DFT results

With r2SCAN meta-GGA, we obtain for stannite Cu2CdSiTe4 in I-42m a volume of 28.0 Å³ per atom. Calculations on NbVPt2 in #123 with HSE06 hybrid DFT yield a formation energy of -0.73 eV per atom. With SG4, we obtain for TlAgSe in #129 a lowest optical phonon at the zone centre (negative if imaginary) of 34.33 cm⁻¹. With DFT (PBEsol), we obtain for silicon in #206 (remark: metallic, and in good metals electrons carry most of the heat; the lattice part leaves out scattering by electrons, so may be too high) a lowest optical phonon at the zone centre (negative if imaginary) of 149.3 cm⁻¹, a mean lattice thermal conductivity at 300 K of 17.08 W/(m K) and a mean lattice thermal conductivity at 300 K with a single isotope of each element of 17.41 W/(m K). Experiment gives it a thermal conductivity of 20 W/(m K) (polycrystal, 300 K, measured total). With DFT (PBEsol), we obtain for K2Na2MgZn3P4 in #42 (uniaxial ε_[100] = +3%, ε_⊥ = 0) (remark: without LO-TO splitting) a highest zone-center phonon of 336 cm⁻¹. With AM05, we obtain for germanium ditelluride in #164 (with the lattice vectors of SiTe2) a density of states within about 0.2 eV of the Fermi level of 0.668 states/eV per atom and a mean Fermi velocity of 5.823 10⁵ m/s. With DFT (PBEsol), we obtain for Mo2GaC MAX phase ((0001) in-plane biaxial strain of +1%) a density of states within about 0.2 eV of the Fermi level of 0.568 states/eV per atom, an energy relative to the unstrained cell of 1.815 meV/atom and a mean in-plane stress, positive in tension of 2.266 GPa. Calculations on MgCu4Sn in F-43m (+2% biaxial strain in the (001) plane) with r2SCAN+rVV10 yield a density of states within about 0.2 eV of the Fermi level of 0.147 states/eV per atom, an energy relative to the unstrained cell of 7.110 meV/atom and a mean in-plane stress, positive in tension of 3.874 GPa. Calculations on CsRbMgSe2 in #119 with AM05 yield a theoretical smallest direct gap of 1.313 eV. Calculations on NaInSe2 in #164 ((0001) in-plane biaxial strain of -3%) with r2SCAN meta-GGA (remark: without LO-TO splitting) yield a highest zone-center phonon of 225 cm⁻¹. With SevenNet-0 (machine-learned potential), we obtain for Ba3CdN2O in P4/mmm (remark: without LO-TO splitting) a highest zone-center phonon of 517 cm⁻¹. With AM05, we obtain for Li2Si in #166 a density of states within about 0.2 eV of the Fermi level of 0.176 states/eV per atom. Calculations on SnGeSSe in #160 ((0001) in-plane biaxial strain of +4.5%) with DFT (PBEsol) yield an energy relative to the unstrained cell of 24.33 meV/atom and a mean in-plane stress, positive in tension of 3.768 GPa. Calculations on ordered Rb0.5K0.5Br in #166 with evGW0@r2SCAN yield a theoretical band gap of 7.53 eV. Calculations on SrRh3Sn2 in #183 with DFT (PBEsol) yield a shear modulus (Hill average) of 62.56 GPa, a Young's modulus (Hill average) of 159.2 GPa, an elastic constant C11 of 179.0 GPa, an elastic constant C12 of 56.47 GPa, an elastic constant C13 of 94.20 GPa and an elastic constant C33 of 220.7 GPa. Calculations on Ti3Mn in #71 with HSE06 hybrid DFT yield a lowest optical phonon at the zone centre (negative if imaginary) of 84.72 cm⁻¹. Calculations on YAg4Al in #216 with DFT (PBEsol) yield a volume of 18.9 Å³ per atom. With GAM, we obtain for HfRuNiSi2 in #119 (remark: without LO-TO splitting) a highest zone-center phonon of 597 cm⁻¹. Calculations on PbSn5S6 in #12 with r2SCAN meta-GGA yield a mean distance from the S site to its 6 nearest neighbours of 2.918 Å. With HSEsol, we obtain for Ga3AlSb4 in Amm2 (-1.2% uniaxial strain along [001]) a volume of 28.1 Å³ per atom. Calculations on In2Ga2AlP5 in Imm2 with GFN1-xTB (tight binding) yield a volume of 23.4 Å³ per atom. Calculations on Mg2In2Se3Te2 in #164 with r2SCAN+D3(BJ) (remark: without LO-TO splitting) yield a highest zone-center phonon of 285 cm⁻¹. With r2SCAN meta-GGA, we obtain for Sn6STe5 in #164 (at p = 1 GPa) a lattice constant a of 4.410 Å, a lattice constant c of 21.56 Å, a density of 6.321 g/cm³, a mean distance to the nearest neighbour of 3.100 Å, a shortest distance from Te to its first shell of neighbours of 3.150 Å and a longest distance from Te to its first shell of neighbours of 3.155 Å. With WC, we obtain for LaCoP in #109 a density of states within about 0.2 eV of the Fermi level of 1.021 states/eV per atom. With WC, we obtain for Cs3AuBr2 in Immm a theoretical band gap of 3.29 eV. Calculations on Cd4MgTe5 in R3m with rVV10 yield an electron effective mass of 0.06 electron masses. With DFT-LDA, we obtain for ordered GaP0.75As0.25 in #156 a volume of 20.3 Å³ per atom. Calculations on SnBiO2Cl in #107 with r2SCAN+rVV10 (remark: without LO-TO splitting) yield a highest zone-center phonon of 447 cm⁻¹. Calculations on MgSnP2O8 in C2/m (-1.5% biaxial strain in the (100) plane) with HSE06 hybrid DFT yield a theoretical smallest direct gap of 5.056 eV. Calculations on double perovskite LiBa2O6I with HSE06 hybrid DFT yield a density of 6.094 g/cm³, a mean distance to the nearest neighbour of 2.116 Å, a lattice constant a of 8.193 Å and a mean distance from the Li site to its 6 nearest neighbours of 2.220 Å. With PBEsol+D3(BJ), we obtain for In2Al5As4Bi3 in R3m (remark: doubtful: it includes the strain energy of another functional's geometry) a formation energy of -0.02 eV per atom. With TASK, we obtain for MgCd3Pb2O8 in #166 an electron effective mass of 0.20 electron masses.